Simulation summary

Task: estimate the HSE result for the (001) surface of TaTi2O6 in P42/mnm (8.9 Å film).
Answer: calculated bandgap 1.54 eV

Task: estimate the HISS result for Pt4CuGa in C2/m.
Answer: calculated bandgap 0.00 eV

Task: estimate the r²SCAN result for the Mg-Y-Sc-Pd compound MgYScPd3 in I4/mmm.
Answer: calculated bandgap 0.00 eV

Q: What does HISS give for a (11-20)-oriented surface of lead tin oxide (PbSnO3) in R-3c (8.7 Å thick)?
A: The calculated bandgap is 3.20 eV.
In the lab, bulk PbSnO3 (Fd-3m) shows a band gap of 2.8 eV (powder, UV-vis diffuse reflectance).